First-principles data

* LBO (lithium triborate): r²SCAN+D3 cell volume per atom 8.8 Å³ per atom [experimental value: volume 9.09 Å³/atom (98 K, diffraction)]
* B2 YRh [Pm-3m]: rev-vdW-DF2 cell volume per atom 19.8 Å³ per atom [experimental value: volume 19.77 Å³/atom (diffraction)]
* scandium aluminate perovskite [Pnma]: BLYP cell volume per atom 9.8 Å³ per atom [experimental value: volume 9.30 Å³/atom (293 K, diffraction)]
* potassium metaborate (KBO<sub>2</sub>) [R-3c]: rVV10 cell volume per atom 14.1 Å³ per atom [experimental value: volume 14.37 Å³/atom (diffraction)]
* wurtz-stannite copper zinc silicon sulfide: r²SCAN-L cell volume per atom 18.0 Å³ per atom [experimental value: volume 18.26 Å³/atom (296 K, diffraction)]
* cubic RbBH4 [F-43m]: r²SCAN+D3 cell volume per atom 13.5 Å³ per atom
* monazite-type strontium selenate: vdW-DF-cx cell volume per atom 14.6 Å³ per atom [experimental value: volume 14.52 Å³/atom (diffraction)]
* tetrapotassium hexaniobate (K<sub>4</sub>Nb<sub>6</sub>O<sub>17</sub>) [Pna2<sub>1</sub>]: HSE06+D3 cell volume per atom 15.0 Å³ per atom [experimental value: volume 15.55 Å³/atom (diffraction)]
* orthorhombic barium orthosilicate: optB86b-vdW cell volume per atom 15.8 Å³ per atom [experimental value: volume 15.84 Å³/atom (diffraction)]
* chalcopyrite zinc germanium arsenide: rVV10 cell volume per atom 24.0 Å³ per atom [experimental value: volume 22.40 Å³/atom (diffraction)]
* zinc-blende GaAs [F-43m]: HSE06 cell volume per atom 22.9 Å³ per atom [experimental value: volume 22.59 Å³/atom (diffraction)]
* sodium ferrite (NaFeO<sub>2</sub>) [Pna2<sub>1</sub>]: PBE+U cell volume per atom 14.1 Å³ per atom [experimental value: volume 13.60 Å³/atom (diffraction)]
* ytterbium dialuminide (YbAl<sub>2</sub>) [Fd-3m]: RPBE cell volume per atom 21.0 Å³ per atom
* B1 scandium nitride: rVV10 cell volume per atom 11.6 Å³ per atom [experimental value: volume 11.39 Å³/atom (diffraction)]
* Cs2HgSn3S8 [P212121]: SCAN cell volume per atom 31.5 Å³ per atom [experimental value: volume 30.25 Å³/atom (293 K, diffraction)]
* AlB2-type niobium diboride: r2SCAN cell volume per atom 9.2 Å³ per atom
* trinickel boride (Ni<sub>3</sub>B) [Pnma]: r²SCAN+D3 cell volume per atom 9.0 Å³ per atom [experimental value: volume 9.48 Å³/atom (293 K, diffraction)]
* NbN [Fm-3m]: PBE0 cell volume per atom 10.5 Å³ per atom [experimental value: volume 10.50 Å³/atom (diffraction)]
* CsYHgSe<sub>3</sub> [Cmcm]: HSEsol cell volume per atom 30.6 Å³ per atom [experimental value: volume 30.65 Å³/atom (153 K, diffraction)]
* AuGa<sub>2</sub> [Fm-3m]: r²SCAN0 cell volume per atom 18.3 Å³ per atom [experimental value: volume 18.57 Å³/atom (diffraction)]
* ScSI [Pmmn]: revPBE+D3 (remark: it relaxed far from the starting structure) cell volume per atom 27.7 Å³ per atom
* K2Si2O5 [Cc]: PBE0 cell volume per atom 15.7 Å³ per atom [experimental value: volume 15.15 Å³/atom (150 K, diffraction)]
* osmium sesquisilicide (Os<sub>2</sub>Si<sub>3</sub>) [Pbcn]: r²SCAN+rVV10 cell volume per atom 13.9 Å³ per atom [experimental value: volume 13.74 Å³/atom (diffraction)]
* lacunar spinel GaV<sub>4</sub>Se<sub>8</sub> [F-43m]: r²SCAN+rVV10 cell volume per atom 20.1 Å³ per atom [experimental value: volume 20.02 Å³/atom (diffraction)]
* CrB-type nickel monoboride: HSEsol cell volume per atom 7.7 Å³ per atom [experimental value: volume 8.02 Å³/atom (diffraction)]
* delta-molybdenum mononitride [P6<sub>3</sub>mc]: rev-vdW-DF2 cell volume per atom 10.0 Å³ per atom [experimental value: volume 10.01 Å³/atom (diffraction)]
* CuAs2O4 [P42/mbc]: HSEsol cell volume per atom 14.6 Å³ per atom [experimental value: volume 14.69 Å³/atom (diffraction)]
* calcite-type vanadium borate: PBE0 cell volume per atom 8.9 Å³ per atom [experimental value: volume 8.64 Å³/atom (diffraction)]
* BaCuB<sub>2</sub>O<sub>5</sub> [C2]: r²SCAN0 cell volume per atom 13.0 Å³ per atom [experimental value: volume 13.04 Å³/atom (diffraction)]
* η-carbide-type Ti<sub>4</sub>Ni<sub>2</sub>O: PBE+D3 cell volume per atom 12.5 Å³ per atom [experimental value: volume 12.98 Å³/atom (diffraction)]
* bcc potassium: HSEsol cell volume per atom 73.3 Å³ per atom [experimental value: volume 71.77 Å³/atom (66 K, diffraction)]
* rocksalt cesium fluoride: PET-OMat (a learned potential that was trained on PBE), at its own relaxed structure and not DFT's cell volume per atom 28.6 Å³ per atom [experimental value: volume 27.11 Å³/atom (diffraction)]